Computed values

trigonal Re4SeTe7 (space group P3m1) by DFT (PBEsol) -> density of states N(E) averaged over approximately E_F ± 0.4 eV 0.821 states/eV per atom, spin polarisation near the Fermi level 0.89 %, largest local spin magnetic moment μ_spin 0.057 μ_B
stishovite (SiO2) (space group P42/mnm) by DFT (PBEsol) -> computed band gap 5.32 eV; vs experiment: optical gap = 8.75 eV (single crystal, 290 K, optical absorption threshold)